With DD-RSH-CAM with spin-orbit coupling, we obtain for Cd3SiO5 in P4/nmm a calculated band gap of 3.72 eV.
With HSE06 hybrid DFT, we obtain for YbTaO4 in P2/c a calculated band gap of 4.61 eV.
Calculations on NaCaCl₃ in R-3 with HSE06 hybrid DFT yield a calculated band gap of 6.98 eV.
With r2SCAN meta-GGA, we obtain for FeRh₃Al₄ in P4/mmm a calculated band gap of 0.00 eV.
With HSE06 hybrid DFT, we obtain for Mg₄SiS₆ in Cc a calculated band gap of 3.81 eV.
Calculations on YInS₃ in P2₁/m with r²SCANh yield a calculated band gap of 3.04 eV.
Calculations on Ga₂AlN₃ in Imm2 with r2SCAN meta-GGA yield a calculated band gap of 2.96 eV. When Ga2AlN3 (alloy, P63mc) is measured, the band gap is 4.09 eV (film, photoluminescence peak).
Calculations on Sr3GeBr2 in C2/m with HSE06 hybrid DFT yield a calculated band gap of 0.63 eV.
With HSE06 hybrid DFT, we obtain for 2H-WTe₂ in P6₃/mmc a calculated band gap of 1.24 eV. When WTe2 (1T') is measured, the band gap is 0.06 eV (monolayer, film, epitaxial, approximate, spin-orbit gap, STS and ARPES).
Calculations on Cs₂PdH₆ in Fm-3m with HSE06 hybrid DFT yield a calculated band gap of 4.39 eV.
With HSE06 hybrid DFT, we obtain for olivine-type Mn2SiS4 in Pnma a calculated band gap of 2.52 eV.
With r2SCAN meta-GGA, we obtain for GaAl2N3 in Cm a calculated band gap of 3.88 eV. Measurements on GaAl2N3 (alloy, P63mc) find a band gap of 4.87 eV (film, optical transmittance and reflectance).